With PBEsol, we obtain for tetragonal Sc-Pt-Ga compound ScPt$_2$Ga$_7$ (I4/mmm, no. 139) an electronic density of states near the Fermi level (within about 0.2 eV) of 0.271 states/eV per atom.
With HSE06, we obtain for tetragonal Nb-Ni-Fe compound NbNi$_2$Fe (P4/mmm, no. 123) (remark: doubtful: it includes the strain energy of another functional's geometry) a formation energy of 0.03 eV per atom.
With rMS-RPBEl, we obtain for pyrite palladium diselenide (at 4 GPa) an electronic density of states near the Fermi level (within about 0.4 eV) of 0.544 states/eV per atom.
With PBEsol, we obtain for monoclinic sodium hydrogen selenide (Cc, no. 9) (remark: without LO-TO splitting) a highest-frequency Γ mode without LO–TO splitting of 2272 1/cm.
Calculations on monoclinic magnesium tantalum vanadium oxide MgTaVO$_6$ (Cm, no. 8) with r2SCAN yield a calculated VBM–CBM gap of 2.70 eV.
Calculations on tetragonal Sr-Zn-Ga-Sn compound Sr$_2$Zn$_4$Ga$_3$Sn (P$\bar{4}$m2, no. 115) (+1.2% biaxial strain in the (110) plane) with PBEsol yield an electronic density of states near the Fermi level (within about 0.2 eV) of 0.347 states/eV per atom, a strain energy of 1.897 meV atom⁻¹ and an average in-plane stress (σ$_{xx}$ + σ$_{yy}$)/2 (tensile > 0) of 1.216 GPa.
Calculations on Cu2CdIn2Se5 (Cm) (-1.6% biaxial strain in the (001) plane) with PBE0 yield a calculated minimum direct energy gap of 1.230 eV.
Calculations on trigonal Sn$_3$Br$_4$I$_2$ (P$\bar{3}$m1, no. 164) (-2% biaxial strain in the (0001) plane) with r2SCAN yield a m$_e$* of 0.51 m0.
Calculations on cubic As$_4$GeS$_8$ (F$\bar{4}$3m, no. 216) (at 4.5 GPa) with HSE06 yield a strong-absorption edge at α = 10 × 10⁴ cm⁻¹ of 2.259 eV, a reflectance at 589 nm of 38.65 %, a refractive index at 589 nm of 4.282, an imaginary refractive index (589 nm) of 0.144, a refractive index at 193 nm of 1.480 and an imaginary refractive index (193 nm) of 2.344.
Calculations on tetragonal AgSc$_2$AsSe$_2$ (I$\bar{4}$m2, no. 119) with WC yield a formation energy of -0.92 eV per atom.
Calculations on orthorhombic RbCaClBr$_2$ (Cmcm, no. 63) with PBEsol yield an aggregate shear-wave velocity V$_S$ of 1.771 km/s and a Debye temperature from elastic constants of 186.6 K.
Calculations on monoclinic vanadium dioxide (P2$_1$/c, no. 14) with HSE06 yield a net magnetization of 0.33 μB per atom.
Calculations on monoclinic Cu$_4$CrTe$_3$Se (Cm, no. 8) with HSE06 yield a net magnetization of 0.25 μB per atom.
With rev-vdW-DF2, we obtain for carbon dioxide-III (Cmce, no. 64) (at 6 GPa) a volume of 10.9 A^3/atom. Experiment gives CO2 (Pa-3) at ambient pressure a volume of 14.82 Å³/atom (150 K, diffraction).
With r2SCAN0, we obtain for monoclinic Cu$_2$SiS$_3$ (Cc, no. 9) (at 2.5 GPa) a calculated VBM–CBM gap of 3.69 eV. As measured, Cu2SiS3 (Cc) at ambient pressure has a band gap of 2.56 eV (powder).
With r2SCAN, we obtain for Cu6SnGe (P4/mmm) a calculated VBM–CBM gap of 0.00 eV.
With PBEsol, we obtain for RuNiPtAl (F-43m) an electronic density of states near the Fermi level (within about 0.2 eV) of 1.456 states/eV per atom and a mean carrier speed at the Fermi energy of 1.613 10⁵ m/s.
With PET-MAD-S 1.6 (machine-learned potential), we obtain for trigonal cesium mercury aluminum fluoride CsHgAlF$_6$ (P312, no. 149) (remark: without LO-TO splitting) a highest-frequency Γ mode without LO–TO splitting of 554 1/cm.
With MACE-MPA-0 (machine-learned potential), we obtain for tetragonal Au$_2$AsBi (I$\bar{4}$2d, no. 122) a lowest optical phonon frequency at Γ (imaginary shown as negative) of -26.07 1/cm.
Calculations on orthorhombic ordered Cs$_2$SrCl$_2$I$_{0.5}$Br$_{1.5}$ (Amm2, no. 38) with rSCAN yield a 50th-percentile optical transition energy of 9.548 eV.
With PET-MAD-S 1.6 (machine-learned potential), we obtain for orthorhombic Cu$_2$CdSnS$_2$Se$_2$ (Amm2, no. 38) a compression modulus of 63 GPa.
With HLE17, we obtain for L12 AlCo$_3$ (-1.5% biaxial strain in the (001) plane) a net magnetization of 1.06 μB per atom.
Calculations on Mg4RuAu3 (P4/mmm) with BEEF-vdW yield a volume of 17.7 A^3/atom.
Calculations on tetragonal Ba-Ag-Pb compound BaAgPb$_6$ (P4/mmm, no. 123) with PBEsol yield a C$_{33}$ of 62.49 GPa, a C$_{44}$ of 3.01 GPa, a Hill-averaged Poisson ratio of 0.421, a longitudinal sound speed in the polycrystalline material of 2.291 km/s, an aggregate shear-wave velocity V$_S$ of 0.848 km/s and a Debye temperature from elastic constants of 89.84 K.
With r2SCAN+D3(BJ)-ATM, we obtain for tetragonal Cu$_3$CS$_4$ (I$\bar{4}$2m, no. 121) (+0.5% uniaxial strain along [001]) a volume of 15.2 A^3/atom.
With PET-OMat-S (machine-learned potential), we obtain for hexagonal lutetium oxide Lu$_3$O (P6$_3$/mcm, no. 193) (+0.8% biaxial strain in the (10-10) plane) a strain energy of 1.120 meV atom⁻¹ and an average in-plane stress (σ$_{xx}$ + σ$_{yy}$)/2 (tensile > 0) of 1.004 GPa.
Calculations on rhombohedral calcium titanium bromide CaTiBr$_6$ (R$\bar{3}$, no. 148) with SevenNet-l3i5 (machine-learned potential) yield a volume of 31.6 A^3/atom.
Calculations on HfTa2Pt2S10 (C2/m) (+1.5% biaxial strain in the (001) plane) with LDA yield an electronic density of states near the Fermi level (within about 0.4 eV) of 0.311 states/eV per atom.
With OFR2, we obtain for Mn2Hf3Si4 (C2/m) a calculated VBM–CBM gap of 0.00 eV.
With MACE-MPA-0 (machine-learned potential), we obtain for tetragonal ordered Ga$_{0.8}$Al$_{0.2}$As (I$\bar{4}$, no. 82) (+1% biaxial strain in the (001) plane) a strain energy of 1.258 meV atom⁻¹ and an average in-plane stress (σ$_{xx}$ + σ$_{yy}$)/2 (tensile > 0) of 0.847 GPa.
Calculations on orthorhombic magnesium nickel oxide Mg$_2$NiO$_4$ (Imma, no. 74) with r2SCAN yield a formation energy of -2.10 eV per atom.
With LDA, we obtain for tetragonal BaLuTe$_2$Br (P4/mmm, no. 123) a hole effective mass (harmonic mean over directions) of 0.313 m0, a shear modulus (VRH average) of 22.39 GPa, a Young's modulus (Voigt–Reuss–Hill average) of 57.63 GPa, a C$_{11}$ of 95.71 GPa and a C$_{12}$ of 22.52 GPa.